Simulation summary

Formula & Symmetry & Case & expt. & Method & Remark & Result \\
\hline
Pb2HfZrS6 & Pmc21 & - & - & PET-OMAD-S+D3(BJ) (machine-learned potential) & - & volume 21.4 A^3/atom \\
In$_2$GaSb$_2$As & #8 & (010) surface plane, 4.5 Å thick & - & HSE06+D3(BJ) & - & calculated minimum direct energy gap 2.060 eV \\
GeSb$_2$Se$_2$Te$_2$ & #160 & - & - & LDA & - & heat of formation -0.19 eV per atom \\
BiSb3Se2Te2S2 & - & sheet & - & HSE06@PBE & - & ionization potential 5.36 eV \\
hexagonal zinc(II) sulfide & - & (10-10) surface plane, 6.5 Å thick & bulk ZnS (2H, P63mc): band gap = 3.91 eV (2 K, gap at Gamma) & PBE & - & calculated minimum direct energy gap 2.530 eV \\
GeSi11 & P3m1 & neutral Ge vacancy, 48-atom cell & - & PBE & - & average outward relaxation of the first-neighbor shell around the defect -0.121 angstrom; maximum displacement of a host atom from its unrelaxed position 0.226 angstrom \\
SnS & Pnma & - & band gap = 1.05 eV (alpha-SnS, orthorhombic Pnma) & HSE06@PBE & - & calculated energy gap 1.05 eV \\
TaNbN & #156 & (11-20) surface plane, 6.2 Å thick & - & PBEsol & - & electronic density of states near the Fermi level (within about 0.2 eV) 0.725 states/eV per atom \\
Li3Mg2 & C2/m & (001) surface, 8.9 Å film & - & PBE & - & average nearest-neighbor distance 2.870 angstrom; film thickness t from the outermost nuclear positions 7.954 angstrom; shortest interatomic distance d$_{min}$ 2.732 angstrom \\
TaGa$_3$ & - & (100) film, approximately 10 Å thick & - & PBE & - & electronic density of states near the Fermi level (within about 0.2 eV) 0.425 states/eV per atom \\
B$_6$N$_3$AsP$_2$ & #157 & (10-10) surface plane, 8.7 Å thick & - & LDA & - & E$_{surf}$ 0.03 J m⁻² \\
TiMoTe$_4$ & #187 & vanadium at the molybdenum position, 1/4 substitution & - & rev-vdW-DF2 & - & cell parameter a 3.639 angstrom; c-axis lattice parameter 13.64 angstrom; doped-site bond distance d$_{avg}$, averaged over the 6 nearest neighbours 2.709 angstrom; change in average atomic volume -0.086 % \\
spinel CdIn2O4 & Fd-3m & - & - & PBEsol & - & calculated energy gap 0.80 eV \\
A15 trimolybdenum silicide & - & neutral molybdenum-on-silicon antisite, 32-atom simulation cell & - & PBE & - & electronic density of states near the Fermi level (within about 0.4 eV) 0.594 states/eV per atom \\
Mg$_2$PbO$_4$ & #227 & - & - & MACE-MPA-0 (machine-learned potential) & - & G$_{VRH}$ 53.96 GPa; modulus of elasticity (Hill average) 141.5 GPa; C11 165.7 GPa; C12 104.2 GPa; C44 78.61 GPa; maximum zone-centre phonon frequency ω$_{max}$ of the modelled cell 576.7 1/cm \\
Bi$_3$SbSe$_3$Te$_3$ & - & sheet & - & revPBE & doubtful: it includes the strain energy of another functional's geometry & heat of formation -0.24 eV per atom \\
Ge$_3$Si$_3$N$_8$ & #6 & antimony at the silicon position (site 2 of 3), 1/6 substitution & - & PBE & - & cell parameter a 7.915 angstrom; lattice constant b 3.091 angstrom; c-axis lattice parameter 8.074 angstrom; doped-site bond distance d$_{avg}$, averaged over the 4 nearest neighbours 2.038 angstrom; change in average atomic volume 4.118 % \\
monoclinic Cr$_3$S$_4$ & - & (001) surface plane, 16.2 Å thick & - & PBE & - & E$_{surf}$ 1.22 J m⁻² \\
TiCu & - & (100) film, thickness ≈ 8 Å, Ag substituted for the outermost Cu & - & vdW-DF-cx & - & electronic density of states near the Fermi level (within about 0.2 eV) 1.040 states/eV per atom \\
Al$_5$BN$_4$P$_2$ & #156 & selenium at the phosphorus position (3-fold site), 1/8 substitution & - & LDA & - & electronic density of states near the Fermi level (within about 0.4 eV) 0.121 states/eV per atom \\
Cd$_4$STe$_3$ & #25 & - & - & PET-OMat-S+D3(BJ) (machine-learned potential) & - & heat of formation -0.42 eV per atom \\
KNa$_3$Se$_2$ & #115 & - & - & SevenNet-l3i5+D3(BJ) (machine-learned potential) & - & incompressibility 25 GPa \\
ScHfSi & #194 & (10-10) surface plane, 16.1 Å thick & - & PET-OMat-S (machine-learned potential) & - & E$_{surf}$ 1.51 J m⁻² \\
CdHgZn$_2$S$_4$ & #156 & - & - & HSE06@PBE & - & calculated minimum direct energy gap 1.811 eV \\